In4AlP5 [Imm2], (100) surface, 6.2 Å film by DFT-PBE -> conduction band minimum below the vacuum level 4.57 eV
delta-AuSn (11$\bar{2}$0) surface, 8.6 Å film by PW91 -> average DOS within approximately ±0.2 eV of the Fermi level 0.418 states/eV per atom
Li4SrCaNb4O14 [Amm2] by r2SCAN+rVV10 (remark: doubtful: it includes the strain energy of another functional's geometry) -> mixing energy relative to Li$_2$SrNb$_2$O$_7$ and Li$_2$CaNb$_2$O$_7$ in the Cmcm structure 2.824 meV/atom
γ-InSe [R3m], sheet, 2 layers by r2SCAN+D3(BJ) -> conduction band minimum below the vacuum level 4.49 eV [measured: InSe (layered, R3m): electron affinity = 4.45 eV (few layers)]
B$_2$PN [P$\bar{4}$m2] by GFN1-xTB (tight binding) -> compression modulus 235 GPa
Mg2SiGeO6 [R3] by HSE06@PBE -> calculated E$_{gap}$ 5.16 eV
NiCuAl$_2$ [P4/mmm] by DFT-PBEsol -> unit-cell parameter a 2.885 Å, c 5.887 Å, crystal density 5.973 g/cm³, ⟨d$_{NN}$⟩ 2.497 Å, minimum interatomic distance 2.477 Å
Mo4S3Te5 [Pm], neutral Te vacancy (site 1 of 5), 24-atom cell by rev-vdW-DF2 -> mean radial displacement of the defect's first coordination shell (positive outward) -0.054 Å, maximum change in position of a host atom 0.062 Å
Ga$_2$AsSb (11$\bar{2}$0) surface [P3m1], 4.2 Å film by DFT-PBEsol -> VBM depth below vacuum 5.30 eV
Zr3NbC4 [R-3m], neutral Nb vacancy, 32-atom cell, from the pure elements by PET-OMAD-S (machine-learned potential) -> E$_f$ 7.92 eV
InGaSb$_2$ [P3m1], point defect $\mathrm{In_{Ga}}^{0}$ (site 3 of 3), 36-atom cell, from the pure elements by DFT-PBE (remark: doubtful: it includes the strain energy of another functional's geometry) -> E$_f$ 0.34 eV
rock-salt HfN (001) surface [Fm$\bar{3}$m], 6.8 Å film by DFT-r2SCAN -> average DOS within approximately ±0.2 eV of the Fermi level 0.308 states/eV per atom